DFT results

Formula; Space group; Case; Method; Computed smallest direct gap [eV]; observed
ordered In0.5Al0.5N; P3m1, no. 156; +1.5% uniaxial strain along [0001]; WC; 0.549; In0.5Al0.5N (alloy, wurtzite, P63mc): optical gap = 2.56 eV (film, sputtered on sapphire, degenerate n-type 10^20-10^21 cm-3, Burstein-Moss shifted)
KAg2SbS4; I-42m, no. 121; -; PBE0; 2.625; -
ordered SnS0.5Se1.5; P3m1, no. 156; -1% biaxial strain in the (0001) plane; HSE06@PBE; 1.528; -
boron nitride; Fmm2, no. 42; +4.5% biaxial strain in the (010) plane, other dimensions held; HSE03; 5.293; BN (hexagonal layered, P63/mmc): smallest direct gap = 6.36 eV (film, 300 K, photocurrent excitation spectroscopy)
ScAl3N4; Pm-3m; -; DFT (r2SCAN); 2.581; -
YBi2O4Cl; P4/mmm; -; DFT (r2SCAN); 2.057; -
rubidium aluminate; Fd-3m, no. 227; -; DFT (LDA); 3.125; -
Hf3TiO8; Immm; -; WC; 2.621; -